Task: estimate the Stillinger-Weber (force field) result for ordered CdS₀.₅Se₀.₃₇₅Te₀.₁₂₅ [#156].
Answer: average volume per atom 27 Å³/atom

Q: What does LAK give for ZrWN2 [P-6]?
A: The average volume per atom is 12 Å³/atom.

Task: estimate the rev-vdW-DF2 result for Cd1 In2 O6 Sn1 [#164].
Answer: average volume per atom 14 Å³/atom

Experiment gives LuH2 (Fm-3m) a volume of 10.62 Å³/atom (diffraction).
Q: What does MACE-MPA-0 (machine-learned potential) give for fluorite-type LuH₂ [#225]?
A: The average volume per atom is 10 Å³/atom.

Experiment gives Al1 Ba1 Ge1 H1 (P3m1) a volume of 21.32 Å³/atom (300 K, diffraction).
Task: estimate the PBEsol result for Al1 Ba1 Ge1 H1 [#156].
Answer: average volume per atom 21 Å³/atom

In the lab, MgCo6Ge6 (P6/mmm) shows a volume of 13.27 Å³/atom (diffraction).
Q: What does r2SCAN give for MgCo6Ge6 [P6/mmm]?
A: The average volume per atom is 13 Å³/atom.

Task: estimate the PET-OMAD-S+D3(BJ) (machine-learned potential) result for ordered MoS₀.₇₅Se₁.₂₅ [#6] (-0.5% uniaxial deformation along [100]).
Answer: average volume per atom 18 Å³/atom

Task: estimate the MACE-MPA-0 (machine-learned potential) result for Co1 Mo1 Ru1 Ti3 [#99].
Answer: average volume per atom 15 Å³/atom

Experimentally, Mo (Im-3m) at ambient pressure has a volume of 15.59 Å³/atom (diffraction).
Task: estimate the r2SCAN result for Mo [Im-3m] (at 6 GPa).
Answer: average volume per atom 15 Å³/atom

Task: estimate the vdW-DF2 result for Pb1 S1 Se1 Zn1 [#156].
Answer: average volume per atom 32 Å³/atom

Q: What does r2SCAN give for Co2 Hg1 Ti1 [#225]?
A: The average volume per atom is 14 Å³/atom.

Task: estimate the PBE result for CrTi2TaC4 [Cmmm] (-2% uniaxial strain along [001]).
Answer: average volume per atom 10 Å³/atom

Experimentally, CsAu3Se2 (P-3m1) has a volume of 29.64 Å³/atom (diffraction).
Task: estimate the RPBE result for CsAu3Se2 [P-3m1].
Answer: average volume per atom 39 Å³/atom

Task: estimate the rev-vdW-DF2 result for Ge2 In1 Sc1 Te5 [#156].
Answer: average volume per atom 29 Å³/atom

Q: What does PBE give for Cu1 Fe1 H6 K2 [#123]?
A: The average volume per atom is 11 Å³/atom.

Task: estimate the PBEsol result for Ge1 Sc2 Se2 Te2 [#160].
Answer: average volume per atom 27 Å³/atom